Computed values

Compound  Space group  Theory  E_f [eV atom⁻¹]  observed
GaAuZr  F-43m  r2SCAN  -0.65  -
Be2LiNa3F8  C2/c  PBEsol  -3.02  -
Pb2CdCa  P4/mmm  PBEsol  -0.22  -
Mg2Li2Ge2Te5  P-3m1  r2SCAN+rVV10  -0.66  -
NaLiCa2Cl6  R3  r2SCAN  -2.46  -
Ru2TbP2  I4/mmm  r2SCAN  -1.14  -
NaIBr2  R-3m  r2SCANh  -0.93  -
PdOs2Re4C  P-6m2  r2SCAN  -0.01  -
HfHg3Cl6  P-1  HSE06+D3  -1.30  -
2H-TaS2  P63/mmc  r2SCAN+rVV10  -1.21  formation enthalpy -354 kJ/mol (powder, Kubaschewski's thermochemical tables)
ThY  R-3m  r2SCAN  0.06  -
NaPO3NH3  P63  r2SCAN  -1.53  -